{"formula": "ScSbS3", "sg": "P21/m", "xc": "r2SCAN+rVV10", "single-layer ionization energy (IE) [eV]": 5.84, "1L electron affinity [eV]": 4.78, "layer thickness between outermost atomic planes [angstrom]": 6.17, "centre-to-centre layer separation in the crystal [angstrom]": 9.11, "shortest distance between atoms in adjacent layers [angstrom]": 3.72}
{"formula": "ZnCdMg2S4", "sg": "I-42m", "case": "vacancy on the Zn sublattice, optimal growth conditions for forming the defect", "xc": "r2SCAN with HSE06 band edges", "remark": "further charges may be stable", "defect formation energy at mid-gap [eV]": 2.09}
{"formula": "TaSr2N3", "sg": "Cmc21", "case": "substitutional Li on the Sr site, optimal growth conditions for forming the defect", "xc": "r2SCAN with HSE06 band edges", "remark": "further charges may be stable", "defect formation energy at mid-gap [eV]": 1.50}
{"formula": "V3Ba5O12F", "sg": "P63/m", "case": "F-on-O antisite, 12i site at (0.09, 0.35, 0.58)", "xc": "r2SCAN with HSE06 band edges", "remark": "further charges may be stable", "zero-phonon line for hole capture in charge state 0 [eV]": 3.84, "relaxation energy for hole capture in charge state 0 [eV]": 1.26, "mean phonon energy ħω for hole capture at q = 0 [meV]": 70, "lower bound on the electron–phonon coupling strength (Huang–Rhys S) for hole capture at defect charge 0": 18.0, "classical hole capture barrier (q = 0) [eV]": 1.31, "photoluminescence peak energy for radiative recombination of a valence-band hole with the defect in charge state 0 [eV]": 2.57}
{"formula": "(20-1) V2O5H2 surface", "sg": "C2/m", "case": "top layer half a layer of O, then H", "xc": "r2SCAN+U+rVV10", "outward displacement of the outermost O atoms relative to the slab centre [angstrom]": 0.17}
{"formula": "In2Sb2O5Cl2", "sg": "P-1", "xc": "HSE06", "theoretical monolayer band gap [eV]": 4.82}
{"formula": "CdZn2Te3", "sg": "Cc", "case": "(33-1) surface, ending in CdZn2Te3 over CdZn2Te3, from the bulk band edges", "xc": "r2SCAN+rVV10", "E_vac − E_VBM [eV]": 5.42}
{"formula": "YPd2Ga", "sg": "Pnma", "case": "neutral Y vacancy, Y-rich", "xc": "r2SCAN", "formation energy without structural relaxation [eV]": 3.89, "change in net magnetic moment [Bohr magnetons]": 0.0}
{"formula": "HfO2", "sg": "Pca21", "case": "Ti on Hf's site next to a vacancy of Hf", "xc": "PBE0", "remark": "Ti_Hf–v_Hf can rearrange into a lower defect; v_Hf can rearrange into a lower defect", "pair binding energy (energy cost of separating the pair) for (Ti(Hf)-V(Hf))[2−] from Ti(Hf)[0] + V(Hf)[2−] [eV]": 0.52}
{"formula": "(10-11) La8Ge3Se5 surface", "sg": "R-3m", "case": "top layer GeSe (out of GeSe3), then 4 La", "xc": "r2SCAN+rVV10", "vacuum work function [eV]": 4.38}
{"formula": "Y3Pd5", "sg": "Cmcm", "case": "(110) surface, ending in Pd over Pd and 2 Y", "xc": "r2SCAN", "surface formation energy [J m⁻²]": 1.38}
{"formula": "zinc-blende gallium(III) antimonide", "case": "complex of a vacancy on the Sb sublattice and a Ga-on-Sb antisite", "xc": "HSE06", "remark": "Ga_Sb–v_Sb can rearrange into a lower defect", "net magnetic moment of the defect with charge -1 [Bohr magnetons]": 0}
{"formula": "Au", "sg": "Fm-3m", "case": "dilute Si solute", "xc": "r2SCAN", "remark": "it replaces Au", "solution energy relative to the elemental solute [eV]": 0.94, "ΔH_soln (at solute saturation) [eV]": 1.04, "volume change [Å³ per solute atom]": -2.0, "maximum binding energy between the solute and a neighbouring vacancy [eV]": 0.22}
{"formula": "tellurium(VI) oxide", "sg": "R-3c", "xc": "r2SCAN", "average volume per atom [Å^3/atom]": 11.5, "experiment": "volume = 11.27 Å³/atom (diffraction)"}
{"formula": "GaBiCa2O6", "sg": "P21/c", "case": "substitutional Cr on the Bi site", "xc": "HSE06", "acceptor ionization energy (0/−) [eV]": 1.68, "E_CBM - E(0/−) [eV]": 1.07, "E(−/2−) - E_VBM [eV]": 2.47, "E_CBM - E(−/2−) [eV]": 0.28}
{"formula": "In2SnBi2", "sg": "C2/m", "case": "(113) surface, ending in In (out of InBi) over Bi (out of InBi) and In", "xc": "r2SCAN+rVV10", "surface formation energy [J m⁻²]": 0.49}
{"formula": "GeNb3S6", "sg": "P63/mcm", "case": "(0001) surface, ending in half a plane of Ge over 3 S", "xc": "r2SCAN", "vacuum work function [eV]": 4.91}
{"formula": "ZnC4N2S4O8F12", "sg": "P21/c", "case": "(001) surface, ending in F (out of NOF) over F, CF, NO (out of NOF), S, OF, S, O, C, O, ZnF4, O, C, O, S, OF, S and NOF", "xc": "r2SCAN+rVV10", "theoretical surface band gap [eV]": 6.40}
{"formula": "Ti3O3N2", "sg": "Cmcm", "case": "N vacancy", "xc": "r2SCAN with HSE06 band edges", "remark": "further charges may be stable", "zero-phonon line for hole capture in charge state +1 [eV]": 1.92, "relaxation energy for hole capture in charge state +1 [eV]": 0.62, "mean phonon energy ħω for hole capture at q = +1 [meV]": 65, "lower bound on the electron–phonon coupling strength (Huang–Rhys S) for hole capture at defect charge +1": 9.5, "classical hole capture barrier (q = +1) [eV]": 0.68, "photoluminescence peak energy for radiative recombination of a valence-band hole with the defect in charge state +1 [eV]": 1.30}
{"formula": "GeAsSe", "sg": "Pnna", "case": "self-trapped electron polaron", "xc": "r2SCAN+rVV10", "remark": "no self-trapped carrier was found", "trapping energy [eV]": 0.00}
{"formula": "TiGa4O8", "sg": "C2/m", "case": "vacancy on the Ga sublattice, 4i site at (0.46, 0, 0.29)", "xc": "r2SCAN with HSE06 band edges", "spectral width of the emission at T = 300 K (e⁻ capture, initial q = -2) [eV]": 0.70}
{"formula": "Y3Rh3Ga8", "sg": "Immm", "case": "(011) surface, ending in half a plane of Ga over Ga and Y", "xc": "r2SCAN", "vacuum work function [eV]": 4.29}
{"formula": "(101) AlVZr surface", "sg": "Imma", "case": "top layer VAl2, then Zr and, on the other side, top layer Zr, then V", "xc": "r2SCAN", "γ_avg [J m⁻²]": 1.99, "mean tensile surface stress averaged over in-plane directions [N/m]": 0.8}
{"formula": "zircon-type hafnium(IV) silicate", "case": "complex of substitutional P on the Si site and substitutional F on the O site", "xc": "HSE06", "remark": "some electrons of F_O–P_Si(-6) may be the host's own; F_O–P_Si(-6) may not be converged; the host may rearrange around F_O–P_Si(-6)", "E(4−/6−) - E_VBM [eV]": 6.95, "E_CBM - E(4−/6−) [eV]": 0.29}
{"formula": "(103) Fe2LaSi2 surface", "sg": "I4/mmm", "case": "top layer Fe, then Si", "xc": "r2SCAN", "sphere-integrated magnetic moment of the topmost iron atoms [Bohr magnetons]": 2.58}
{"formula": "(010) Rb3VO8C surface", "sg": "Cm", "case": "top layer Rb, then O, from the bulk band edges", "xc": "HSE06", "E_vac − E_VBM [eV]": 5.05}
{"formula": "Mg2AsN3", "sg": "Cmc21", "case": "substitutional Mo on the As site", "xc": "r2SCAN with HSE06 band edges", "emission linewidth at 300 K for hole capture by the 0 charge state [eV]": 0.60}
{"formula": "(33-1) Zn2CdS3 surface", "sg": "Cc", "case": "top layer Zn2CdS3, then Zn2CdS3, from the bulk band edges", "xc": "r2SCAN", "E_vac − E_CBM [eV]": 4.13}
{"formula": "Pr5Si2O8(SeO3)3F", "sg": "P-1", "case": "O vacancy, site 2i at 0.35 0.69 0.32", "xc": "r2SCAN with HSE06 band edges", "remark": "further charges may be stable", "zero-phonon line for hole capture in charge state 0 [eV]": 3.19, "relaxation energy for hole capture in charge state 0 [eV]": 1.16, "mean phonon energy ħω for hole capture at q = 0 [meV]": 55, "lower bound on the electron–phonon coupling strength (Huang–Rhys S) for hole capture at defect charge 0": 21.1, "classical hole capture barrier (q = 0) [eV]": 0.89, "photoluminescence peak energy for radiative recombination of a valence-band hole with the defect in charge state 0 [eV]": 2.03}
{"formula": "Sr0.65Ba0.35MoO4", "sg": "I41/a", "case": "random solid solution", "xc": "HSE06", "bandgap calculated with spin–orbit coupling (SOC) [eV]": 5.35, "theoretical bandgap bowing coefficient b [eV]": 0.09}
{"formula": "TaBa3NaO6", "sg": "R-3c", "case": "vacancy on the Ta sublattice", "xc": "r2SCAN with HSE06 band edges", "remark": "further charges may be stable", "zero-phonon line energy E_ZPL for capture of an electron by the defect with charge -4 [eV]": 2.54, "structural relaxation energy after a defect of charge -4 captures an electron [eV]": 0.74, "mean energy of the phonons coupled to electron capture by a center of charge -4 [meV]": 39, "lower bound to the Huang-Rhys S factor for electron capture at a centre in charge state -4": 19.0, "classical CC-diagram barrier to nonradiative electron trapping by a defect of charge -4 [eV]": 1.09, "emission peak energy for radiative electron capture in charge state -4 [eV]": 1.80}
{"formula": "CdHg2MgTe4", "sg": "I-42m", "case": "substitutional Li on the Hg site, optimal growth conditions for forming the defect", "xc": "r2SCAN+rVV10 with HSE06 band edges", "defect formation energy at the valence band maximum (q = +1) [eV]": 0.92, "defect formation energy at the valence band maximum (q = 0) [eV]": 0.84, "defect formation energy at the valence band maximum (q = -1) [eV]": 0.87}